Computed values

GaSe, sheet | LDA | lowest optical phonon at the zone centre (negative if imaginary) 54.43 cm⁻¹
ZrTiS2Se2 [P3m1], -4.5% biaxial strain in the (0001) plane | r2SCAN+rVV10 | lowest optical phonon at the zone centre (negative if imaginary) 30.24 cm⁻¹
CaMg2Bi2 [P-3m1], +1.5% uniaxial strain along [0001] | r2SCAN | lowest optical phonon at the zone centre (negative if imaginary) 57.84 cm⁻¹
TaWRu [P3m1] | PET-OMat-S (machine-learned potential) | lowest optical phonon at the zone centre (negative if imaginary) -30.53 cm⁻¹
Mg3Sb2 [No. 164], under biaxial strain of -1% in the (11-20) plane | PBEsol | lowest optical phonon at the zone centre (negative if imaginary) 75.79 cm⁻¹
AlCu [No. 59], under biaxial strain of +1.2% in the (010) plane | PET-MAD-S 1.6 (machine-learned potential) | lowest optical phonon at the zone centre (negative if imaginary) 124.1 cm⁻¹
scrutinyite-type SnO2, [100] axis strained uniaxially by -0.75% | r2SCAN | lowest optical phonon at the zone centre (negative if imaginary) 145.0 cm⁻¹ | mean electronic relative permittivity 4.203 | long-wavelength refractive index (mean over directions) 2.050 [expt.: unstrained SnO2 (P42/mnm): refractive index 2.1; unstrained SnO2 (rutile, P42/mnm): electronic permittivity 4]
MgHgCu3S5 [No. 160] | PET-OMat-S (machine-learned potential) | lowest optical phonon at the zone centre (negative if imaginary) 30.20 cm⁻¹
AuCuO [No. 67] | PBE | lowest optical phonon at the zone centre (negative if imaginary) 55.31 cm⁻¹
Li2CdPd [Fm-3m] | PBE | lowest optical phonon at the zone centre (negative if imaginary) 100.1 cm⁻¹
L10 NiFe [No. 123] | CHGNet 0.3.0 (machine-learned potential) | lowest optical phonon at the zone centre (negative if imaginary) 129.3 cm⁻¹
Ni3Au3Sn2 [No. 6] | PET-OMat-S (machine-learned potential) | lowest optical phonon at the zone centre (negative if imaginary) 29.62 cm⁻¹
LaFeSi [P4/nmm], +1% uniaxial strain along [110], other dimensions held | MACE-MPA-0 (machine-learned potential) | lowest optical phonon at the zone centre (negative if imaginary) 81.63 cm⁻¹
ScInN2 [No. 166] | PET-MAD-S 1.6+D3(BJ) (machine-learned potential) | lowest optical phonon at the zone centre (negative if imaginary) 160.8 cm⁻¹
BaCdC2O6 [No. 166] | PBEsol | lowest optical phonon at the zone centre (negative if imaginary) -117.1 cm⁻¹ | mean electronic relative permittivity 3.081 | long-wavelength refractive index (mean over directions) 1.755 | birefringence (extraordinary less ordinary index) -0.220
CuAu-I GaAlAs2 | MACE-MPA-0 (machine-learned potential) | lowest optical phonon at the zone centre (negative if imaginary) 92.75 cm⁻¹
ScN [No. 186], with the lattice vectors of InN | PBE | lowest optical phonon at the zone centre (negative if imaginary) 169.3 cm⁻¹
SnBi2Te4, sheet | MACE-MPA-0 (machine-learned potential) | lowest optical phonon at the zone centre (negative if imaginary) 25.67 cm⁻¹
BaAgBi [No. 194] | PET-OMat-S (machine-learned potential) | lowest optical phonon at the zone centre (negative if imaginary) 20.89 cm⁻¹
CsNS [Amm2] | r2SCAN | lowest optical phonon at the zone centre (negative if imaginary) 95.04 cm⁻¹
ice VIII (H2O), under biaxial strain of -1% in the (001) plane | PBE+D3(BJ) | lowest optical phonon at the zone centre (negative if imaginary) 198.7 cm⁻¹ | mean electronic relative permittivity 2.465 [expt.: unstrained H2O (ice, P63/mmc): electronic permittivity 1.72 (optical value)]
ScGa2AlO6 [R3] | MACE-MPA-0+D3(BJ) (machine-learned potential) | lowest optical phonon at the zone centre (negative if imaginary) 169.4 cm⁻¹
ZrBeSi [No. 194] | CHGNet 0.3.0 (machine-learned potential) | lowest optical phonon at the zone centre (negative if imaginary) 61.92 cm⁻¹
Sb2S3, sheet | PBE | lowest optical phonon at the zone centre (negative if imaginary) 49.65 cm⁻¹
Sr3FeTeO7 [No. 107] | CHGNet 0.3.0 (machine-learned potential) | lowest optical phonon at the zone centre (negative if imaginary) 49.24 cm⁻¹
Li2O [Fm-3m] | PBE | lowest optical phonon at the zone centre (negative if imaginary) 431.3 cm⁻¹ | mean electronic relative permittivity 2.924 | long-wavelength refractive index (mean over directions) 1.710 | birefringence (extraordinary less ordinary index) 0.000 [expt.: electronic permittivity 2.68 (infrared reflectivity), refractive index 1.644 (at 589.3 nm, 293 K)]
WMoSe2Te2 [P3m1], -0.8% uniaxial strain along [1-100] | PBE+D3(BJ) | lowest optical phonon at the zone centre (negative if imaginary) 29.00 cm⁻¹
Mg3HgO4 [No. 65], -2.25% (100) biaxial strain, out-of-plane dimension fixed | PBE | lowest optical phonon at the zone centre (negative if imaginary) 93.84 cm⁻¹
MgAl [R-3m] | PET-MAD-S 1.6 (machine-learned potential) | lowest optical phonon at the zone centre (negative if imaginary) 158.3 cm⁻¹
hcp Ag | PET-OMAD-S (machine-learned potential) | lowest optical phonon at the zone centre (negative if imaginary) 75.72 cm⁻¹
RhCo [No. 187], under biaxial strain of -2.4% in the (10-10) plane | SevenNet-l3i5 (machine-learned potential) | lowest optical phonon at the zone centre (negative if imaginary) 154.7 cm⁻¹
RuCoB2 [No. 119] | PET-OMat-S (machine-learned potential) | lowest optical phonon at the zone centre (negative if imaginary) 93.28 cm⁻¹